First-principles data

Compound & Space group & Case & experiment & Theory & Remark & Highest optical phonon frequency at Γ [cm-1] \\
\hline
antiperovskite SnSr$_3$O & - & +1.6% strain along [001], no Poisson relaxation & - & DFT (r2SCAN) & without LO-TO splitting & 251 \\
ordered Mg$_{0.5}$Cd$_{0.5}$S$_{0.5}$Se$_{0.5}$ & P3m1 & at 1 GPa & - & DFT (r2SCAN) & without LO-TO splitting & 340 \\
B4P2AsSb & Pmm2 & at 10 GPa & - & DFT (PBEsol) & without LO-TO splitting & 791 \\
Ag$_2$Cu$_4$La & I4/mmm & - & - & PET-OMAD-S (machine-learned potential) & without LO-TO splitting & 250 \\
MgSnO3 & P21/m & -1.6% uniaxial strain along [010] & - & hybrid DFT (HSE06) & without LO-TO splitting & 734 \\
Mn3Pb & P63/mmc & - & - & SevenNet-0 (machine-learned potential) & without LO-TO splitting & 193 \\
Sn$_3$Cu$_2$La & P6/mmm & - & - & SG4 & without LO-TO splitting & 203 \\
ordered HgS$_{0.75}$Se$_{0.25}$ & I4/mmm & in the unit cell of Cd$_4$S$_3$Se & - & PET-MAD-S 1.6 (machine-learned potential) & without LO-TO splitting & 263 \\
cubic Cu$_3$N & - & (001) biaxial strain, ε = +1.5% & Cu3N (cubic anti-ReO3, Pm-3m): highest zone-centre phonon 629.1 cm⁻¹ (film, FTIR reflectivity and transmissivity) & PBEsol+D3(BJ) & without LO-TO splitting & 760 \\
V$_2$TiO$_4$ & Imma & - & - & DFT (PBEsol) & without LO-TO splitting & 624 \\
In$_2$Ba$_2$O$_5$ & P4/mmm & - & - & DFT (PBEsol) & without LO-TO splitting & 698 \\
ZnSrO$_2$ & Cmcm & - & - & DFT (PBEsol) & without LO-TO splitting & 639 \\
Cu$_2$Mg$_2$Ba & I4/mmm & - & - & hybrid DFT (HSE06) & without LO-TO splitting & 222 \\
BaCaBeSb2 & Cmc21 & at 0.5 GPa & - & PET-MAD-S 1.6+D3(BJ) (machine-learned potential) & without LO-TO splitting & 383 \\
CuIn$_7$Au$_4$ & P$\bar{4}$3m & - & - & DFT (r2SCAN) & without LO-TO splitting & 161 \\
NbFeF$_6$ & Fm$\bar{3}$m & (001) biaxial strain, ε = -1% & - & PET-OMat-S (machine-learned potential) & without LO-TO splitting & 639 \\
ordered AlAs$_{0.25}$Sb$_{0.75}$ & P$\bar{4}$m2 & uniaxially strained by -2% along [100] & - & DFT (PBEsol) & without LO-TO splitting & 351 \\
chalcopyrite AgInS2 & I-42d & +2% uniaxial strain along [100], other dimensions held & - & DFT (r2SCAN) & without LO-TO splitting & 317 \\
CuAu2AsS4 & I-42m & on the lattice of CuAu2AsSe4 & - & hybrid DFT (HSE06) & without LO-TO splitting & 304 \\
alpha-N & Pa$\bar{3}$ & at 1.5 GPa & N2 (Pa-3) at ambient pressure: highest zone-centre phonon 2328 cm⁻¹ (Raman) & rVV10 & without LO-TO splitting & 2373 \\
Cu$_8$Co & I4/mmm & - & - & DFT (r2SCAN) & without LO-TO splitting & 241 \\
ordered Sn$_{0.25}$Si$_{0.75}$ & Pmmn & (010) biaxial strain, ε = -2.25% & - & DFT (LDA) & without LO-TO splitting & 502 \\
In$_4$NPAs$_2$ & I$\bar{4}$ & - & - & DFT (r2SCAN) & without LO-TO splitting & 478 \\
PbSi$_7$ & Cm & - & - & DFT (r2SCAN) & without LO-TO splitting & 507 \\
Ru$_2$BaGeP & I4mm & - & - & PET-OMat-S (machine-learned potential) & without LO-TO splitting & 357 \\
SnZnLi$_2$SeTe$_3$ & Cm & - & - & DFT (PBEsol) & without LO-TO splitting & 367 \\
Fe$_4$TiMg & F$\bar{4}$3m & - & - & DFT (r2SCAN) & doubtful; without LO-TO splitting & 329 \\
TiW2Co & Imm2 & - & - & hybrid DFT (HSE06) & without LO-TO splitting & 298 \\
ordered Mg$_{0.25}$Hg$_{0.5}$Zn$_{0.25}$Te & P$\bar{4}$m2 & - & - & PET-OMat-S (machine-learned potential) & without LO-TO splitting & 258 \\
ordered AlP$_{0.25}$As$_{0.5}$Sb$_{0.25}$ & P$\bar{4}$2m & - & - & DFT (PBEsol) & without LO-TO splitting & 388 \\
AgBO$_2$ & Cc & - & - & DFT (r2SCAN) & without LO-TO splitting & 1389 \\
orthorhombic Cu2GeSe3 & Imm2 & -0.5% biaxial strain in the (001) plane & - & PET-MAD-S 1.6 (machine-learned potential) & without LO-TO splitting & 265 \\